Calculated properties

compound; symmetry; system; functional; remark; result; measured
In2NAs; R3m; Hg substituting for In (3-fold site), 1 in 14; DFT (LDA); doubtful: it includes the strain energy of another functional's geometry; substitution energy E_sub 0.99 eV; -
SnGeBi4Te8; Cm; -; HSE06@PBE; doubtful: the step to a band edge, which was taken from another method's bands, may not hold here; calculated E_gap 0.19 eV; -
tetragonal boron thiophosphate (BPS4); I-4, No. 82; (100) facet, thickness t = 13.2 Å; PBE0@PBE; -; ionisation energy 6.53 eV; -
monoclinic ordered Hf0.25Zr0.5Ti0.25O2; Pm, No. 6; Cu substituting for Ti (Cu_Ti), 1 in every 4 substituted; vdW-DF-C09; doubtful: it includes the strain energy of another functional's geometry; substitution energy E_sub 9.92 eV; -
D1a MoNi4; -; -; vdW-DF2; -; volume 12.6 Å3/atom; volume = 11.66 Å³/atom (diffraction)
W2Se3S; Cm; sheet, 2 layers; DFT (LDA); doubtful; ionisation energy 5.26 eV; -
SiMoN2H4; Amm2; sheet, 1 layer; rev-vdW-DF2; -; "separation of the outermost nuclei along the surface normal 3.205 angstrom; a 3.168 angstrom; cell length b 6.053 angstrom"; -
cubic sodium bismuthide (Na3Bi); Fm-3m, No. 225; (110) facet, thickness t = 16.1 Å; SevenNet-l3i5+D3(BJ) (machine-learned potential); -; surface energy σ 0.40 J/m2; -
BiSbSe2Te; -; neutral Se vacancy defect (Vac_Se) (next to 1 Bi and 2 Sb) in a sheet, 20 atoms/cell; DFT (LDA); -; electron affinity χ 4.72 eV; -
monoclinic ordered Sc0.8Al0.2N; C2/m, No. 12; (100) facet, thickness t = 13.5 Å; PET-OMAD-S (machine-learned potential); -; surface energy σ 3.42 J/m2; -
wurtzite GaAs; P63mc; Fe substituting for Ga, 25% Fe; DFT (PBEsol); -; calculated electronic gap between occupied and empty levels 0.000 eV; -
rhombohedral CaSiGe; R3m, No. 160; -; DFT (PBEsol); -; calculated E_gap 0.00 eV; -